Task: estimate the DFT-PBE result for Sn7Ir5 in I4mm, no. 107 (-4.5% biaxial strain in the (001) plane).
Answer: volume 19.4 Å³ per atom

Q: What does PET-OMat-S (machine-learned potential) give for VNbO4 in I-4m2?
A: The volume is 12.9 Å³ per atom.

Q: What does MACE-MPA-0 (machine-learned potential) give for W2Ti in Cmmm, no. 65 (-1.5% biaxial strain in the (001) plane)?
A: The volume is 15.8 Å³ per atom.

Q: What does PET-MAD-S 1.6 (machine-learned potential) give for AlSb in F-43m, no. 216 (-3% uniaxial strain along [111])?
A: The volume is 29.1 Å³ per atom.
Measurements on unstrained AlSb (F-43m) find a volume of 28.86 Å³/atom (diffraction).

Q: What does MACE-MPA-0 (machine-learned potential) give for BiLiTeO6 in Imma, no. 74?
A: The volume is 16.1 Å³ per atom.

Q: What does DFT-PBE give for Ti2ZnMgO6 in R3, no. 146?
A: The volume is 10.6 Å³ per atom.

Task: estimate the DFT-r2SCAN result for ordered Sn0.2Ge0.8Te in Cm, no. 8 (+1.2% biaxial strain in the (001) plane).
Answer: volume 29.4 Å³ per atom

Task: estimate the DFT-PBE result for Sn8CuAu in C222, no. 21 (+1% biaxial strain in the (001) plane).
Answer: volume 25.7 Å³ per atom